Calculated properties

crystal  space group  case  theory  remark  result  experiment
Ag1 Sc1 Se2  #40  -  r2SCAN meta-GGA  -  hole effective mass m$_{h}$* harmonically averaged over directions 0.730 m0  -
ordered RbI$_{1.5}$Br$_{0.5}$  #12  -  TASK  doubtful  hole effective mass m$_{h}$* harmonically averaged over directions 1.591 m0  -
S2 W1  #187  at 1.5 GPa  rVV10  -  hole effective mass m$_{h}$* harmonically averaged over directions 0.842 m0  S2 W1 (single layer, P63/mmc): hole mass = 0.4 m_e (monolayer, film, 110 K, ARPES)
2H-WTe$_{2}$  #194  at 4 GPa  r2SCAN+rVV10  doubtful  hole effective mass m$_{h}$* harmonically averaged over directions 1.073 m0  -
Ge2 K2 Se5  #14  -  HISS  doubtful  hole effective mass m$_{h}$* harmonically averaged over directions 2.348 m0  -
In1 O4 V1  #88  +3% shear strain between [100] and [001]  DFT (PBEsol)  doubtful  hole effective mass m$_{h}$* harmonically averaged over directions 1.857 m0  -
trirutile MgTa$_{2}$O$_{6}$  -  -3% biaxial strain in the (001) plane  DFT (PBEsol)  -  hole effective mass m$_{h}$* harmonically averaged over directions 1.765 m0; total energy per atom referenced to zero strain 22.56 meV/atom; ⟨σ$_{∥}$⟩ (tension positive) -10.87 GPa  -
K1 O1 Tl1  #12  -0.8% uniaxial strain along [100]  N12  -  hole effective mass m$_{h}$* harmonically averaged over directions 1.733 m0  -